Computed values

Boltzmann equation in r²SCAN+U, with Zn's mass set to 40 run on ZnNi3O4 in #221, temperature: 300, grain: 20, mass of: Zn, mass: 40.0 finished: average phonon linewidth-to-frequency ratio at 300 K from the r2SCAN+U Boltzmann transport equation with the mass of one element modified = 1.78 %, κC/(κP + κC) at T = 300 K (phonon BTE, r2SCAN+U, mass substitution on one element) = 1.83 %, relative contribution of four-phonon processes to the scattering of heat-carrying modes at 300 K, from the r²SCAN+U Boltzmann transport equation with the atomic mass of one element modified = 8.6 %, mean free path above which phonons carry half of the heat at 300 K (Boltzmann transport equation, r²SCAN+U, altered mass for one element) = 262.5 nm
r²SCAN+rVV10 run on AuTaO4 in C2/c finished: total magnetic moment per atom = 0.00 μB/atom
r2SCAN meta-GGA run on NaI in #194 finished: volume = 41.1 A^3/atom [measured: NaI (Fm-3m): volume 33.90 Å³/atom (diffraction)]
r2SCAN meta-GGA run on Mg7Si2Bi2 in #166 finished: volume = 24.2 A^3/atom
r²SCAN+rVV10 run on ordered LiIn1.75Al0.25GeSb in #160 finished: volume = 25.7 A^3/atom
r2SCAN meta-GGA run on Ca2HfTaO6 in #14 finished: compression modulus = 176 GPa
HSE06 hybrid DFT run on TeO2 in #154 finished: calculated bandgap = 3.73 eV [measured: TeO2 (amorphous): optical gap 3.37 eV]
r2SCAN meta-GGA run on Ti10O13N3 in #8 finished: compression modulus = 199 GPa
Boltzmann equation in r²SCAN run on Cu2CdGeTe2S2 in #5 finished: r2SCAN coherence fraction κC/(κP + κC) at 300 K = 2.00 %, ratio of κL in the most conductive direction to that in the least conductive at 300 K (Boltzmann transport, r²SCAN) = 1.14, smallest eigenvalue of the κL tensor at 300 K (r2SCAN-BTE) = 3.38 W/m-K, mean relative phonon linewidth at 300 K (r2SCAN) = 2.4 %, orientation-averaged phonon thermal conductivity at 300 K from r²SCAN Boltzmann transport calculations = 3.67 W/m-K
PBEsol, from the optical spectrum run on Sc4Si7 in #187, wavelength: 633, thickness: 10 finished: Drude plasma energy ħω_p = 2.88 eV
HSE06 hybrid DFT run on K6Mg3As4S12 in #215 finished: volume = 35.6 A^3/atom
r²SCAN+U run on Nd2NiO4 in #138 finished: modulus of rigidity (G) = 52 GPa, Young modulus = 140 GPa
r²SCAN+rVV10 run on (1 3 0) ordered Cs2Si2Te1.5Se3.5 surface in #9 (remark: perhaps lowered by a distortion) finished: surface energy γ = 0.23 J/m²
r²SCAN0 run on GaSO3Cl2F in #2 finished: E_form = -1.56 eV per atom
HSE06 hybrid DFT run on TlDySe2 in R-3m finished: HSE06 max(⟨me*⟩, ⟨mh*⟩) = 0.66 m_0
r2SCAN meta-GGA run on RuOsBe2Ge2 in P4mm finished: volume = 12.0 A^3/atom
HSE06 hybrid DFT run on LiAlSn3O8 in P63mc finished: calculated bandgap = 4.09 eV
r2SCAN meta-GGA run on Mg4Nb2WO12 in #148 finished: ρ_calc = 5.42 g/cm³, E_compound − E_competing phases = 47 meV per atom, energy of cohesion = 6.09 eV per atom
r²SCAN+DMFT at 600 K with J = 0.2 eV, paramagnetic, with an assumed rate for phonons run on rutile CrO2 in P42/mnm, j: 0.2, double counting: following, bands: r2scan, kelvin: 600 finished: paramagnetic-state electrical resistivity at 600 K from dynamical mean-field theory = 212 μΩ-cm, DMFT thermopower in the paramagnetic state at 600 K = -12 μV K⁻¹
r²SCAN+rVV10 run on (0001) WB2S4 surface in #164 finished: surface energy γ = 0.14 J/m²
a learned potential, harmonic, on a structure that the potential relaxed and DFT didn't run on NaLiMg2AlP3O12 in #73, element: Li finished: MLIP-predicted lowest ω_opt(Γ) (< 0 if imaginary) = -76 cm⁻¹, ω_max(Γ) (MLIP, no LO-TO splitting) = 1200 cm⁻¹, MLIP-predicted frequency of the softest cell-doubling mode (negative for an unstable mode) = -79 cm⁻¹, MLIP minimum phonon frequency ω_min (negative if imaginary, otherwise 0) = -79 cm⁻¹, highest phonon wavenumber calculated with a machine-learning force field = 1218 cm⁻¹
Boltzmann transport at a constant relaxation time (r²SCAN's bands fitted to HSE06's, without spin-orbit coupling) run on Ca2ReAgH6 in #225, temperature: 600, bands: hse06, doping: 21 finished: CRTA Seebeck coefficient α at an n-type doping level of 10²¹ cm⁻³ and 600 K = -82 μV K⁻¹, electron transport effective mass at 600 K and a carrier density of 10²¹ cm⁻³ = 0.75 m_0, complexity factor Nv*K* for n-type doping of 10²¹ carriers/cm³ at 600 K = 2.6, maximum n-type power factor at 600 K (τ = 10 fs) = 28.4 μW/(cm K²), maximum n-type power factor along the best axis at 600 K (τ = 10 fs) = 28.4 μW/(cm K²), thermoelectric power factor (PF) anisotropy ratio, best/worst axis, with electron doping optimized for the best axis (T = 600 K) = 1.0
r2SCAN meta-GGA run on Nb3Re2N4 in #194 finished: E_form = -0.90 eV per atom
r2SCAN meta-GGA run on ThRu4As10P2 in #12, temperature: 300 finished: c-axis κ_lat at 300 K from first-principles Boltzmann transport (r²SCAN) = 5.37 W/m-K